Computed values

MoWTe4 (Cm), at 2 GPa / PBE+D3(BJ) (remark: without LO-TO splitting) / highest zone-center phonon: 281 cm-1
Cu4Co (R-3m) / PET-OMat-S (machine-learned potential) (remark: without LO-TO splitting) / highest zone-center phonon: 257 cm-1
GeO2 (P6322) / PBE (remark: without LO-TO splitting) / highest zone-center phonon: 1025 cm-1 [expt.: GeO2 (rutile-type, P42/mnm): highest zone-centre phonon = 873 cm⁻¹ (300 K, micro-Raman spectroscopy)]
rock-salt PbSe / PBE (remark: without LO-TO splitting) / highest zone-center phonon: 32 cm-1 [expt.: zone-centre TO phonon = 44 cm⁻¹ (300 K)]